trigonal TiSn2Te6 (P-31m, trigonal) | r2SCAN+D3(BJ) | atomic volume: 30.7 Å3/atom
orthorhombic FePt5 (Cmmm, orthorhombic) | DFT (r2SCAN) | minimum optical phonon frequency ω_min at the Γ point (imaginary modes negative): 93.53 cm-1
rhombohedral ZnMn3Te4 (R3m, rhombohedral) | LDA+SOC (remark: not the ground state) | maximum site-projected spin moment: 4.206 Bohr magnetons | largest absolute orbital contribution to an atom's magnetic moment: 0.046 Bohr magnetons
trigonal AuGeSb (P3m1, trigonal) | DFT-PBEsol | atomic volume: 21.5 Å3/atom
trigonal SrBeSbH (P3m1, trigonal), +1.5% uniaxial strain along [0001] | DFT (r2SCAN) | minimum optical phonon frequency ω_min at the Γ point (imaginary modes negative): 118.2 cm-1
hexagonal ScSH (P-6m2, hexagonal) | WC | calculated minimum direct energy gap: 0.812 eV
Heusler FeCo2Ge, +1.6% uniaxial strain along [111], other dimensions held | LAK | net spin moment: 1.50 μB/atom; vs observed: unstrained FeCo2Ge (Fm-3m): net moment = 1.44 μB/atom
rhombohedral TeO3 (R-3c, rhombohedral), +1.2% biaxial strain in the (0001) plane | DFT-PBEsol (remark: doubtful: two programs disagree under PBEsol) | calculated bandgap: 1.18 eV; vs observed: unstrained TeO3 (VF3-type rhombohedral (phase I, beta-TeO3), R-3c): band gap = 3.25 eV (powder)
Ba3HgN2O (P4/mmm) | hybrid DFT (HSE06) | heat of formation: -0.92 eV per atom
tetragonal Sc3RuCu2 (P4/mmm, tetragonal) | PET-OMat-S (machine-learned potential) | elastic stiffness coefficient c44: 47.71 GPa | Poisson's ratio (Voigt–Reuss–Hill average): 0.305 | longitudinal wave speed cL in a polycrystal: 5.193 km s⁻¹ | transverse acoustic velocity vT in polycrystalline form: 2.748 km s⁻¹ | Debye temperature ΘD from the average sound velocity: 355.7 K
hexagonal CsBeP (P6_3/mmc, hexagonal) | DFT (r2SCAN) (remark: doubtful: two programs disagree under PBEsol) | c-axis κ_lat at 300 K: 4.540 W/(m·K)
Sn3GeSe4 (Pm) | r2SCAN+rVV10 | minimum optical phonon frequency ω_min at the Γ point (imaginary modes negative): 34.23 cm-1
Zr4Ta4AgAu3 (I4mm) | DFT-PBEsol | atomic volume: 18.7 Å3/atom
tetragonal MgZr2Al (P4/mmm, tetragonal) | BEEF-vdW (remark: without LO-TO splitting) | highest Γ-point phonon frequency: 312 cm-1
orthorhombic HfMoTi2N4 (Pmm2, orthorhombic) | DFT-PBEsol | atomic volume: 9.9 Å3/atom
Ta5W (P-3m1), at 8 GPa | DFT (LDA) | atomic volume: 16.2 Å3/atom
tetragonal MgYZn2Al (I-4m2, tetragonal), on the lattice of MgYZn2In | DFT (r2SCAN) | minimum optical phonon frequency ω_min at the Γ point (imaginary modes negative): 94.44 cm-1
rhombohedral VPbO2 (R-3m, rhombohedral), +2% uniaxial strain along [11-20], other dimensions held | optB88-vdW | net spin moment: 0.45 μB/atom
orthorhombic BaN6 (Fddd, orthorhombic) | DFT-PBEsol | total (electronic + ionic) dielectric constant: 6.7; vs observed: BaN6 (P21/m): static permittivity = 7.7
tetragonal ordered Cd0.8Mg0.2S (I-4m2, tetragonal) | DFT (r2SCAN) | a-axis lattice constant: 4.130 Å | unit cell dimension c: 29.10 Å | D_calc: 4.244 g/cc | avg. NN distance rNN: 2.517 Å
tetragonal BiGaO2S (P4mm, tetragonal) | DFT (LDA) | calculated minimum direct energy gap: 2.307 eV
LuBiO4 (C2/c) | DFT-PBEsol | me*: 0.24 m0
La2Ge2Se (R-3m) | hybrid DFT (HSE06) | atomic volume: 25.8 Å3/atom
VW2CN2 (Amm2) | PET-OMAD-S (machine-learned potential) | GH: 190.4 GPa | isotropic Young's modulus in the Voigt–Reuss–Hill (VRH) scheme: 482.8 GPa | Poisson's ratio (Voigt–Reuss–Hill average): 0.268 | longitudinal wave speed cL in a polycrystal: 6.753 km s⁻¹ | transverse acoustic velocity vT in polycrystalline form: 3.804 km s⁻¹ | Debye temperature ΘD from the average sound velocity: 591.9 K